Pt₃Fe₄Mn in Pmm2, no. 25, on the lattice of MnFe4Ni3 | HSEsol (remark: doubtful: the cell isn't fully relaxed) | density of states within about 0.2 eV of the Fermi level: 0.299 states/eV per atom | spin polarisation near the Fermi level: -34.98 % | largest spin moment on one atom: 3.770 μB
Cr₇Ge in I4/mmm, no. 139 | SOGGA11 | density of states within about 0.2 eV of the Fermi level: 0.827 states/eV per atom | largest spin moment on one atom: 0.000 μB
Al₂LuLaO₆ in P4/mmm, no. 123, at 12 GPa | SCAN0 | calculated band gap: 5.8 eV
palmierite-type Nb₂Ba₃O₈ in R3̄m, no. 166, at 3 GPa | DFT (r2SCAN) | volume: 17 Å³ per atom [experiment: Nb2Ba3O8 (R-3m) at ambient pressure: volume = 17.29 Å³/atom (diffraction)]